DFT results

monoclinic H₃PO₄ (phosphoric acid) in No. 8 (P = 1 GPa) was studied in rev-vdW-DF2, where its volume equals 8.7 Å^3/atom. Experiment gives H3PO4 (P212121) at ambient pressure a volume of 8.01 Å³/atom (295 K, diffraction).

Within DFT-r2SCAN, wurtzite GaSb in P63mc is found to have a volume of 28.8 Å^3/atom.

orthorhombic TaCoNi in No. 63 was studied in optB88-vdW, where its volume equals 13.0 Å^3/atom.

Hf3In2 in R-3m was studied in rSCAN, where its volume equals 21.6 Å^3/atom.

cubic Xe (xenon) in No. 229 was studied in SevenNet-0+D3(BJ) (machine-learned potential), where its volume equals 64.4 Å^3/atom.

Within DFT-r2SCAN, hexagonal SrHOBr in No. 186 is found to have a volume of 20.2 Å^3/atom.

trigonal CV₂ in No. 164 (ε_[0001] = -1.2%, uniaxial) was studied in PET-MAD-S 1.6 (machine-learned potential), where its volume equals 10.7 Å^3/atom. Measurements on unstrained CV2 (Pbcn) find a volume of 10.99 Å³/atom (diffraction).

Within DFT-PBEsol, monoclinic HfScCu₂Si₂ in No. 11 is found to have a volume of 15.1 Å^3/atom.

tetragonal BaMgIn₃ in No. 119 (ε_[100] = +0.75%, uniaxial) was studied in DFT-PBEsol, where its volume equals 28.4 Å^3/atom.

monoclinic Cu₂B₂S₂TeSe in No. 5 was studied in rev-vdW-DF2, where its volume equals 16.9 Å^3/atom.

Within DFT-r2SCAN, cubic Ba₂PtFeZn₆ in No. 225 (P = 8 GPa) is found to have a volume of 20.2 Å^3/atom.

Within MACE-MPA-0 (machine-learned potential), MoPt7 in I4/mmm is found to have a volume of 15.6 Å^3/atom.

trigonal VSn₄Te₁₀ in No. 164 (ε_[112̄0] = -3%, uniaxial) was studied in HSE06+D3(BJ), where its volume equals 28.1 Å^3/atom.

Within MACE-MPA-0+D3(BJ) (machine-learned potential), tetragonal GdVO₄ (gadolinium vanadate) in No. 141 (ε_[001] = -2.4%, uniaxial) is found to have a volume of 13.9 Å^3/atom. As measured, unstrained GdVO4 (I41/amd) has a volume of 13.86 Å³/atom (293 K, diffraction).

trigonal CdZn₂O₃ in No. 156 was studied in DFT-HSE06, where its volume equals 13.4 Å^3/atom.

LiHoO2 in R-3m was studied in DFT-r2SCAN, where its volume equals 12.0 Å^3/atom.

monoclinic Sc₄ZrS in No. 15 (P = 2 GPa) was studied in DFT-PBEsol, where its volume equals 21.4 Å^3/atom.

Within DFT-PBEsol, wurtzite silicon carbide (wurtzite starting geometry) is found to have a volume of 10.3 Å^3/atom. In experiments on SiC (P63mc), the volume is 10.34 Å³/atom (diffraction).

rhombohedral COS (carbonyl sulfide) in No. 160 (P = 6 GPa) was studied in optPBE-vdW, where its volume equals 15.6 Å^3/atom.

Within DFT-r2SCAN, cubic Rh₄Ni₃PtGe₄ in No. 215 (P = 6 GPa) is found to have a volume of 14.3 Å^3/atom.

FeIr4In3 in P4/mmm was studied in r²SCAN-L, where its volume equals 16.3 Å^3/atom.

Within DFT-r2SCAN, VCrPt6 in P4/mmm (-0.75% biaxial strain in the (001) plane) is found to have a volume of 14.7 Å^3/atom.

Within DFT-PBEsol, RhCo7 in Fm-3m is found to have a volume of 10.9 Å^3/atom.

Within DFT-r2SCAN, orthorhombic V₄Cu in No. 69 (P = 12 GPa) is found to have a volume of 12.1 Å^3/atom.